DFT results

[r2SCAN] KCdAs3O6 (P3, #143): volume = 17.2 Å³/atom
[r2SCAN] NaLi3PdH4 (I4mm): density = 2.73 g/cm³, energy above competing phases = 26 meV/atom, cohesive energy = 2.54 eV/atom, states at Fermi level = 0.04 per eV per atom
[r2SCAN+rVV10] potassium gold arsenide (K5AuAs2) (P63/mmc, #194): density = 3.36 g/cm³, energy above competing phases = -15 meV/atom, cohesive energy = 2.37 eV/atom
[r2SCAN, of the electrons alone, at long wavelengths] holmium magnesium titanium oxide (Ho2MgTiO6) (P21, #4): refractive index = 2.153, birefringence = 0.072
[r2SCAN] MgCrO4 (magnesium chromate) (Cmcm, #63): static permittivity behind the polarons = 7.4
[r2SCAN with independent particles and r2SCAN's gap, where absorption reaches 1 per μm] Sc2(CN2)3 (scandium carbodiimide) (C2/m, #12), gap: own, wavelength: 589, thickness: 500 (remark: by direct transitions alone, 0.32 eV above the indirect gap): photon energy at which absorption reaches 1 per μm = 3.45 eV
[r2SCAN] rubidium hafnium chloride (Rb5Hf2Cl13) (C2/m, #12): net magnetic moment = 0.00 μB/atom
[PBEsol] yttrium indium oxide (Y3InO) (Pm-3m, #221): phonon-limited resistivity at 300 K along the best direction = 23.75 μΩ cm, ratio of the highest to the lowest resistivity by direction = 1.00, phonon-limited resistivity at 77 K by Ziman's formula = 3.30 μΩ cm, rise of the phonon-limited resistivity with temperature at 300 K = 0.38 % per K, Drude lifetime of the electrons at 300 K = 13.5 fs, plasma energy in PBEsol = 3.90 eV
[r2SCAN] CaGeP2S6 (Pc, #7): largest longitudinal piezoelectric stress coefficient = 0.73 C/m², largest longitudinal piezoelectric strain coefficient = 13.8 pC/N, largest longitudinal piezoelectric voltage coefficient = 114.3 mV m/N, largest piezoelectric shear coefficient = 27.7 pC/N, hydrostatic piezoelectric coefficient = 16.9 pC/N, largest coupling of a longitudinal thickness vibration = 6.0 %
[r2SCAN+rVV10] MgGa2Se2S2 (R-3m, #166): volume = 22.1 Å³/atom
[r2SCAN] Zn2PO4 (P-1, #2): formation energy = -1.93 eV/atom
[PBE] Fe3Ru4Ge (Im-3m): formation energy = -0.01 eV/atom
[HSE06] Ge2Te3Br4 (P-3m1, #164): computed band gap = 0.85 eV
[PBEsol] La-Rh-Al compound LaRh3Al2 (P6/mmm, #191): net magnetic moment = 0.00 μB/atom
[r2SCAN] Cs2PoSeS (C2/m, #12) (remark: without LO-TO splitting): highest zone-center phonon frequency = 229 cm-1
[r2SCAN] Sr-Y-Ni-Pt compound Sr6Y2NiPt (Amm2, #38): net magnetic moment = 0.00 μB/atom
[r2SCAN+rVV10] Ba2AuSb2Cl (Pm, #6): net magnetic moment = 0.00 μB/atom
[r2SCAN] bismuth protactinium oxide (BiPaO4) (R-3m, #166) (remark: without LO-TO splitting): highest zone-center phonon frequency = 589 cm-1
[r2SCAN+rVV10] sodium silver sulfide (Na3AgS2) (Ibam, #72): formation energy = -1.01 eV/atom
[r2SCAN] La-Pd-In compound LaPd2In (P63/mmc, #194): phonon-limited resistivity at 300 K along the best direction = 15.97 μΩ cm
[r2SCAN] Li-Sr-Sn compound LiSrSn2 (Cmcm, #63): density = 5.10 g/cm³, energy above competing phases = 17 meV/atom, cohesive energy = 3.06 eV/atom, states at Fermi level = 0.29 per eV per atom
[r2SCAN] IrSbS (Pca21, #29): volume = 18.7 Å³/atom; vs expt.: volume 18.23 Å³/atom (diffraction)
[PBEsol] KOCN (potassium cyanate) (Amm2, #38): net magnetic moment = 0.00 μB/atom
[PBE] scandium platinum silicide (ScPtSi) (Pnma, #62): lowest plasma frequency of any direction = 2.84 eV, highest plasma frequency of any direction = 4.78 eV, root-mean-square Fermi velocity = 4.66 10⁵ m/s, resistivity times mean free path = 17.9 10⁻¹⁶ Ω m², resistivity times mean free path, along the best axis = 10.4 10⁻¹⁶ Ω m², resistivity times mean free path, along the worst axis = 33.4 10⁻¹⁶ Ω m²